Computed values

AlCu₃In₂O₆ (space group C2/m) by GGA-PBE => mean atomic volume 12.9 Å³/atom
Hf3ZrMoWN6 (space group R3), -1.2% biaxial strain in the (0001) plane by MACE-MPA-0 (machine-learned potential) => mean atomic volume 11.4 Å³/atom
Ga5AlP4As2 (space group Cm), -4.5% biaxial strain in the (100) plane by GGA-PBEsol => mean atomic volume 19.9 Å³/atom
MoRe (space group Pm3̄m), at a pressure of 16 GPa by r²SCAN => mean atomic volume 14.5 Å³/atom
MoS₆W₂ (space group P3m1), +1.5% (0001) biaxial strain by GFN1-xTB (tight binding) (remark: doubtful: it relaxed to a cell whose proportions differ from the given one's by over 8%) => mean atomic volume 17.5 Å³/atom
thallous chloride (TlCl) (space group Pm3̄m) by GGA-PBEsol => mean atomic volume 26.6 Å³/atom [experimental value: volume = 29.68 Å³/atom (diffraction)]
C₄HfSi₃ (space group P3m1) by GGA-PBEsol => mean atomic volume 11.6 Å³/atom
SiO2 (space group P213), +2.4% uniaxial strain along [110] by BKS (force field) (remark: doubtful) => mean atomic volume 13.5 Å³/atom [experimental value: unstrained SiO2 (P213): volume = 15.29 Å³/atom (diffraction)]
RuW7 (space group Im-3m), -1.6% uniaxial strain along [111] by GFN1-xTB (tight binding) => mean atomic volume 16.7 Å³/atom
CoMoNiSi₆ (space group I4mm) by GGA-PBE => mean atomic volume 14.0 Å³/atom
wolframite-type scandium orthotantalate (space group P2/c) by BLYP => mean atomic volume 12.2 Å³/atom
trigermanium tetranitride (Ge₃N₄) (space group I4̄3d) by GGA-PBE => mean atomic volume 11.7 Å³/atom
Mn3Ag2Al5 (space group P4/mmm) by MACE-MPA-0 (machine-learned potential) => mean atomic volume 14.6 Å³/atom
rock-salt tin antimonide (space group Fm3̄m), +3% (001) biaxial strain by SCAN => mean atomic volume 30.1 Å³/atom [experimental value: unstrained SnSb (Fm-3m): volume = 28.79 Å³/atom (diffraction)]
delta′-dititanium nitride, -2% (100) biaxial strain by PET-MAD-S 1.6 (machine-learned potential) => mean atomic volume 12.2 Å³/atom [experimental value: unstrained Ti2N (I41/amd): volume = 12.58 Å³/atom (diffraction)]
RuRh (space group P2/m) by AM05 => mean atomic volume 13.4 Å³/atom
Al5P2As2Sb (space group Imm2) by r²SCAN => mean atomic volume 23.1 Å³/atom
C₂Cd₂Co₃Ni₃ (space group P4mm), +0.5% (110) biaxial strain by DFT-LDA (remark: doubtful) => mean atomic volume 10.7 Å³/atom
fluorite-type AuGa₂ by GGA-PBE => mean atomic volume 19.9 Å³/atom [experimental value: volume = 18.57 Å³/atom (diffraction)]
AlGeHSr (space group P3m1) by r²SCAN => mean atomic volume 19.5 Å³/atom
GaIn₂N₄Sc (space group Pm) by r²SCAN => mean atomic volume 14.3 Å³/atom
CdMgS₄Zn₂ (space group Amm2), +3.6% (010) biaxial strain by r²SCAN => mean atomic volume 22.7 Å³/atom
Ga₂LaPd (space group Cmmm) by GGA-PBE => mean atomic volume 21.7 Å³/atom
TiMoN2 (space group P-6m2) by GGA-PBE => mean atomic volume 9.9 Å³/atom